We ran PBEsol+D3 on BaAgSn6 in #123 (remark: doubtful: it includes the strain energy of another functional's geometry) and found that its formation energy is -0.2 eV atom⁻¹.

We ran HSE06 on n = 3 Ruddlesden–Popper Sr4Ti3O10 ([110]–[001] shear strain: +3%) and found that its calculated energy gap is 3.3 eV. Experiment gives Sr4Ti3O10 (I4/mmm) a band gap of 3.39 eV (film, 49.3 nm, in the basal plane, ellipsometry and reflectivity).

When CsK2TlCl4 in P2/m (+1% biaxial strain in the (010) plane) is calculated with LDA, the hole conductivity effective mass (directional harmonic mean) is 1.397 m₀, the E(ε) − E(0) is 0.469 meV/atom and the direction-averaged in-plane stress σ_ip (positive for tension) is 0.368 GPa.

We ran HISS on C18H14O2S2 in P-1 (at 4 GPa) and found that its calculated smallest direct gap is 1.628 eV.

When Ga2Al4AsBi5 in #156 (cell parameters taken from Ga2Al4AsSb5) is calculated with PBEsol, the bulk modulus B_0 is 64 GPa.

We ran PBEsol on hcp Ru in P63/mmc (+1.6% biaxial strain in the (0001) plane) and found that its density of states within about 0.2 eV of the Fermi energy is 0.793 states/eV per atom, its average Fermi velocity is 6.806 10⁵ m/s, its E(ε) − E(0) is 14.10 meV/atom and its direction-averaged in-plane stress σ_ip (positive for tension) is 10.24 GPa.

When Nb7Ni in R-3m (+1% uniaxial strain along [11-20]) is calculated with GFN1-xTB (tight binding), the volume is 19 Å3/atom.

When Gd2AgZn in #123 is calculated with PBEsol, the volume is 23 Å3/atom.

When RuCoCu2Al6 in #156 is calculated with PBEsol, the formation energy is -0.4 eV atom⁻¹.

When AgAuS in #15 is calculated with HSE06+D3 (remark: doubtful: the cells may differ in a second way, such as a distortion that only some of them made, so their differences needn't come from the stated change), the energy relative to the P21/m ordering is 6.574 meV/atom.

We ran PBEsol on Ga7NP3As3 in R3m and found that its volume is 20 Å3/atom.

When ikunolite (Bi4S3) in R-3m is calculated with r2SCAN, the calculated energy gap is 0.0 eV.

When AuZn5 in #65 is calculated with LAK, the density of states within about 0.2 eV of the Fermi energy is 0.235 states/eV per atom.

When Nb4Mo3Ir2 in #164 is calculated with HSE06, the density of states within about 0.2 eV of the Fermi energy is 0.641 states/eV per atom.

We ran PBEsol+DMFT on CoPtAs in #216 and found that its calculated energy gap is 0.0 eV.

We ran r2SCAN on TaCr2B4 in #71 and found that its volume is 9 Å3/atom.

We ran r2SCAN on Rb2K2ZnP2 in #166 ([1-100] axis strained by +3.6%, remaining dimensions unchanged) and found that its E(ε) − E(0) is 3.863 meV/atom and its tension-positive uniaxial stress is 0.968 GPa.

When CoNiAgSb4 in #12 (-1% biaxial strain parallel to (010)) is calculated with r2SCAN, the lattice constant a is 18.52 Å, the lattice parameter b is 4.282 Å, the c is 7.273 Å, the crystal density is 8.273 g/cm3, the mean nearest-neighbor separation is 2.636 Å and the smallest first-neighbour distance of cobalt is 2.574 Å.

We ran r2SCAN on W2Si3 in #12 and found that its average Si-site bond length (first coordination sphere) is 2.577 Å.

We ran HSE06+D3 on C5FeO5 in #15 (under 4 GPa) and found that its calculated energy gap is 4.7 eV.

We ran HSE06+D3 on C2HgN2 in #122 ([110]–[001] shear strain: +1.5%) and found that its calculated energy gap is 6.3 eV.

We ran PBEsol on WO2 in #225 and found that its crystal density is 12.22 g/cm3, its mean nearest-neighbor separation is 2.119 Å, its lattice constant a is 4.895 Å and its minimum pair distance r_min around W sites is 2.119 Å. In the lab, WO2 (P21/c) shows a density of 11.05 g/cm³.

When LaIrCoO6 in #149 is calculated with BLYP, the density of states within about 0.2 eV of the Fermi energy is 0.450 states/eV per atom, the spin polarization ratio near the Fermi energy is 11.65 % and the maximum local spin moment is 1.083 Bohr magnetons.

We ran r2SCAN on In4GaAlN3As3 in #8 (under 10 GPa) and found that its calculated energy gap is 0.0 eV.